In the lab, ZnIn2S4 (Fd-3m) shows a density of 4.74 g/cm³ (spinel, prepared at 40 kbar and 670 K, quenched). In the lab, ZnIn2S4 (hexagonal, P63mc) shows a band gap of 2.4 eV (powder, UV-vis diffuse reflectance). With r2SCANh, we obtain for cubic indium zinc sulfide [Fd-3m, no. 227] a calculated min. direct gap of 2.64 eV, a density ρ of 4.69 g/cm³ and a formation energy ΔEcp relative to the most competing phases of 0 meV/atom.